DFT results

Within GGA-PBE, the (0001) surface of dhcp Al in P63/mmc (11.6 Å film) is found to have an E_vac − E_F of 3.87 eV. When Al (Fm-3m) is measured, the work function is 4.28 eV (clean metal electrode).

A (0001)-oriented film of NiRe₃ (≈9-Å-thick layer) was studied in GGA-PBE, where its E_vac − E_F equals 5.32 eV.

Within GGA-PBE, a (010) slab of Al₆MoTi in C2/m (slab thickness = 5.7 Å) is found to have an E_vac − E_F of 4.38 eV.

Within vdW-DF-cx, a (010) slab of IrSi₂Ti in Pmc2₁ (slab thickness = 13.9 Å) is found to have an E_vac − E_F of 4.57 eV.

Within PBE+D3(BJ), a two-dimensional structure of ordered NiSe₀.₅Te₀.₅ in R3m (4-layer slab) (remark: doubtful) is found to have an E_vac − E_F of 4.87 eV.

Within r²SCAN, a (110)-oriented film of NiW (~9 Å thick, outermost W replaced by Ru) is found to have an E_vac − E_F of 4.67 eV.

A sheet of 1T-VTe2 in P-3m1 (1 layer) was studied in r2SCAN+D3(BJ), where its E_vac − E_F equals 4.96 eV. In the lab, VTe2 (P-3m1) shows a work function of 4.7 eV (film, 1 layer, (001) face, 300 K, synchrotron photoemission).

Within DFT-LDA, a (101̄0) slab of AlNiZr in P6̄2m (slab thickness = 6.0 Å) is found to have an E_vac − E_F of 3.41 eV.

A two-dimensional structure of ordered W₀.₅Mo₀.₅TeS was studied in HSE (remark: doubtful: this k-mesh is coarse for a metal), where its E_vac − E_F equals 4.67 eV.

A (010) slab of PtSi₂Ti in P2₁/m (slab thickness = 5.6 Å) was studied in GGA-PBEsol, where its E_vac − E_F equals 4.31 eV.

Within rev-vdW-DF2, a two-dimensional structure of S₂Se₂SnZr in Pm (2-layer slab) (remark: doubtful) is found to have an E_vac − E_F of 6.22 eV.

The (010) surface of TiNbSi4 in Amm2 (7.0 Å film) was studied in GGA-PBEsol, where its E_vac − E_F equals 4.61 eV.

Within GGA-PBEsol, a (112̄0) slab of gamma-CMo in P6̄m2 (slab thickness = 4.3 Å) is found to have an E_vac − E_F of 4.30 eV. Experiment gives CMo (phase not stated) a work function of 3.8 eV.

A (11-20) film of TaC (about 11 Å thick, with P for the outermost C) was studied in r2SCAN+SOC, where its E_vac − E_F equals 4.39 eV.

Within GGA-PBEsol, a (010) slab of NbW₃ in Cmmm (slab thickness = 6.7 Å) is found to have an E_vac − E_F of 4.88 eV.

The (10-10) surface of δ-AuSn in P63/mmc (11.3 Å film) was studied in GGA-PBEsol, where its E_vac − E_F equals 4.34 eV.

A two-dimensional structure of Ge₄H (F-terminated in place of the outermost H) was studied in PBE+D3(BJ), where its E_vac − E_F equals 7.12 eV.

A sheet of graphite (C) in P63/mmc (2 layers) was studied in TPSS (remark: doubtful), where its E_vac − E_F equals 4.14 eV. In the lab, C (graphene, P63/mmc) shows a work function of 4.6 eV (monolayer).

O_N in a sheet of INTi (site fraction 1/8) was studied in GGA-PBEsol (remark: doubtful), where its E_vac − E_F equals 4.74 eV.

A (101̄0) slab of δ′-NNb in P6₃/mmc (slab thickness = 7.7 Å) was studied in GGA-PBEsol, where its E_vac − E_F equals 3.63 eV. In experiments on NNb (phase not stated), the work function is 3.92 eV.

Within GGA-PBEsol, a (001) slab of Ge₂Zr in Cmcm (slab thickness = 3.8 Å) is found to have an E_vac − E_F of 4.31 eV.

A (112̄0) slab of HfN in P6₃mc (slab thickness = 6.9 Å) was studied in GGA-PBEsol, where its E_vac − E_F equals 3.75 eV. Measurements on HfN (Fm-3m) find a work function of 3.7 eV.

A (010) slab of N₂ScTi in Pmmn (slab thickness = 6.6 Å) was studied in AM05, where its E_vac − E_F equals 2.75 eV.

The (111) surface of L12 Pt3Zn in Pm-3m (6.7 Å film) was studied in GGA-PBEsol, where its E_vac − E_F equals 5.31 eV.